| crystal | space group | system | functional | remark | top zone-centre optical mode [cm⁻¹] | experimental value |
|---|---|---|---|---|---|---|
| Hf₃Ta₂Ga₃ | P6₃/mcm | - | PET-OMat-S (machine-learned potential) | without LO-TO splitting | 238 | - |
| Ge₄Sn | I4̄m2 | - | r2SCAN | without LO-TO splitting | 277 | - |
| BaSrTiZrO₆ | Pmmm | - | SevenNet-0 (machine-learned potential) | without LO-TO splitting | 759 | - |
| GaBiO3 | R-3c | - | PBE | without LO-TO splitting | 645 | - |
| SiGe | Pmma | -2.4% uniaxial strain along [001] | PET-MAD-S 1.6 (machine-learned potential) | without LO-TO splitting | 488 | Si0.5Ge0.5 (diamond-type random alloy, Fd-3m): highest zone-centre phonon = 490 cm⁻¹ (film, 300 K, Raman scattering) |
| PbSrTi₂O₆ | P4mm | - | r2SCAN | without LO-TO splitting | 788 | - |
| TiZn2 | Fd-3m | - | LDA | without LO-TO splitting | 384 | - |
| NiSi2 | Fm-3m | -2.4% uniaxial strain along [001] | MACE-MPA-0 (machine-learned potential) | without LO-TO splitting | 293 | - |
| BeZnS2 | P3m1 | -1.5% biaxial strain in the (0001) plane | PBE | without LO-TO splitting | 556 | - |
| wurtzite indium monoantimonide | - | ε_biax = +1.2% in the (112̄0) plane | PET-OMAD-S+D3(BJ) (machine-learned potential) | without LO-TO splitting | 179 | unstrained InSb (zinc blende, F-43m): highest zone-centre phonon = 180 cm⁻¹ (Raman spectroscopy) |
| Nb₅C₂N₃ | R3̄m | - | PET-OMAD-S (machine-learned potential) | without LO-TO splitting | 654 | - |
| FeCo₆ | Cmcm | - | SevenNet-l3i5 (machine-learned potential) | without LO-TO splitting | 374 | - |
| PdNi₃Ti₂Si₂ | Pmm2 | - | PET-OMat-S (machine-learned potential) | without LO-TO splitting | 336 | - |
| cubic disodium molybdate | - | -1% [001] uniaxial strain | r2SCAN | without LO-TO splitting | 912 | unstrained Na2MoO4 (cubic spinel, Fd-3m): highest zone-centre phonon = 888 cm⁻¹ (powder, 300 K, Raman spectroscopy) |
| MgZn₄O₅ | Cm | - | rigid-ion Morse (force field) | without LO-TO splitting | 652 | - |
| cerous arsenate (CeAsO₄) | I4₁/a | - | MACE-MPA-0 (machine-learned potential) | without LO-TO splitting | 693 | - |
| TiW | Pm-3m | +2.4% uniaxial strain along [111] | EAM (force field) | without LO-TO splitting | 257 | - |
| GeSi₂ | P3̄m1 | - | PET-MAD-S 1.6 (machine-learned potential) | without LO-TO splitting | 490 | - |
| In₂GaP₃ | Imm2 | - | LDA | without LO-TO splitting | 371 | - |
| YSc₂N₃ | C2/m | ε_biax = +1.5% in the (001) plane | r2SCAN | without LO-TO splitting | 608 | - |
| YGaN₂ | P3̄m1 | - | PBEsol | without LO-TO splitting | 618 | - |
| Fe₃Co₂Ni₇ | Amm2 | - | MACE-MPA-0 (machine-learned potential) | without LO-TO splitting | 259 | - |
| PtAsF | - | atomically thin sheet, uniaxial strain εyy = +0.75%, y in-plane and ⊥ shortest lattice vector | PET-OMat-S (machine-learned potential) | without LO-TO splitting | 315 | - |
| WMoS3Te | P3m1 | - | PBE+D3(BJ) | without LO-TO splitting | 451 | - |
| Ca₄Sc₂Mn₂O₁₁ | P4/mmm | - | PET-OMat-S (machine-learned potential) | not the ground state; without LO-TO splitting | 879 | - |
| WSTe | P3̄m1 | - | SevenNet-0+D3(BJ) (machine-learned potential) | without LO-TO splitting | 352 | - |
| NaCl-type strontium monoxide | - | 5 GPa | SevenNet-0+D3(BJ) (machine-learned potential) | without LO-TO splitting | 239 | SrO (Fm-3m) at ambient pressure: highest zone-centre phonon = 224.2 cm⁻¹ (TO mode) |
| wurtzite gallium monoarsenide | - | uniaxial ε_[112̄0] = -2.25%, ε⊥ = 0 | revPBE | without LO-TO splitting | 258 | GaAs (P63mc): highest zone-centre phonon = 267 cm⁻¹ (nanostructure, Raman scattering at room temperature) |
| pyrargyrite (Ag3SbS3) | R3c | at 0.5 GPa | PBE | without LO-TO splitting | 323 | Ag3SbS3 (R3c) at ambient pressure: highest zone-centre phonon = 322 cm⁻¹ (powder, 77 K, infrared absorption) |
| SnSi₅ | I4̄m2 | - | PET-MAD-S 1.6 (machine-learned potential) | without LO-TO splitting | 484 | - |
| ScTiN₂ | P4/mmm | 5 GPa | PBEsol | without LO-TO splitting | 624 | - |
| Fe₆Co₅Ni | Pmmm | - | MEAM (force field) | without LO-TO splitting | 302 | - |